* FrFeF3 [C2/m, monoclinic]: r2SCAN+U calculated band gap 3.1 eV
* MnRhAs [Pnma, orthorhombic]: r²SCAN energy of formation -0.5 eV/atom
* Li2Al2SiTe6 [Cc, monoclinic]: r2SCANh volume 31 Å³/atom
* KAuS [Cmcm, orthorhombic]: r2SCAN+rVV10 energy of formation -0.8 eV/atom
* CsAlTiO4 [R-3m]: r²SCAN net moment 0.0 μB/atom
* MgCr3HfN5 [Cm, monoclinic]: r²SCAN net moment 0.3 μB/atom
* Ca2PbI6 [R-3, rhombohedral]: r2SCAN+rVV10 volume 41 Å³/atom
* CrVF5 [C2/c, monoclinic]: r2SCAN+U density 3.59 g/cm³, energy above competing phases 50 meV/atom
* Mn3S16 [P1]: GGA-PBE calculated least direct gap 0.16 eV
* Hf2SbTe5I [C2/m]: the learned potential PET-MAD, at its own relaxed structure and not DFT's volume, as a learned potential alone relaxes it 34.94 Å³ per atom, formation energy, as a learned potential alone relaxes it -0.747 eV per atom, energy above rivals, as a learned potential alone relaxes it 30 meV per atom
* hexagonal Na3P: r2SCAN+rVV10 volume 23 Å³/atom; vs experiment: volume = 23.32 Å³/atom (165 K, diffraction)
* MgMn3Te4 [Pmma, orthorhombic]: a study of an altermagnet's splitting in HSE06 (with r2SCAN+rVV10's k-mesh correction) (remark: from a coarse k-mesh) mean altermagnetic splitting in HSE06 0.051 eV